Calculated properties

We ran r²SCAN+rVV10 on monoclinic thallium antimony ditelluride (TlSbTe₂) (space group C2/m) and found that its bulk modulus B is 28 GPa. When rhombohedral Ag₃BiS₃ (space group R3c) is calculated with DFT-r2SCAN, the bulk modulus B is 32 GPa. When rhombohedral GdHfTa₃C₅ (space group R3m) is calculated with DFT-r2SCAN, the bulk modulus B is 266 GPa. When hexagonal LiYGe (space group P6̄2m) is calculated with DFT-PBE, the bulk modulus B is 60 GPa. We ran DFT-r2SCAN on trigonal Zr₄BeC₄ (space group P3m1) and found that its bulk modulus B is 218 GPa. We ran DFT-r2SCAN on orthorhombic Cr₂SiB₂ (space group Pmmn) and found that its bulk modulus B is 237 GPa. We ran DFT-r2SCAN on EuZn5 (space group P6/mmm) and found that its bulk modulus B is 72 GPa. When Nd2MoO6 (space group I41/acd) is calculated with r²SCAN+rVV10, the bulk modulus B is 119 GPa. We ran DFT-PBE on tetragonal Ta₅In (space group P4/mmm) and found that its bulk modulus B is 165 GPa. When orthorhombic chromium orthovanadate (space group Cmcm) is calculated with r²SCAN+U, the bulk modulus B is 109 GPa. In experiments on it, the bulk modulus is 63 GPa (orthorhombic CrVO4-type (phase III), 300 K, high-pressure powder XRD). When rock salt sodium fluoride is calculated with DFT-r2SCAN, the bulk modulus B is 55 GPa. In experiments on NaF (Fm-3m), the bulk modulus is 51.4 GPa (4.2 K). We ran DFT-r2SCAN on trigonal LaCd₅Sb₄ (space group P3̄m1) and found that its bulk modulus B is 44 GPa. We ran DFT-r2SCAN on orthorhombic CsAgCl₂ (space group Cmcm) and found that its bulk modulus B is 22 GPa. We ran DFT-PBE on cubic MoRe (space group Pm3̄m) and found that its bulk modulus B is 309 GPa. We ran DFT-r2SCAN on LaCuSi (space group P63/mmc) and found that its bulk modulus B is 87 GPa. When rhombohedral Na₂Li₃Ta₅S₁₀ (space group R3m) is calculated with DFT-r2SCAN, the bulk modulus B is 90 GPa.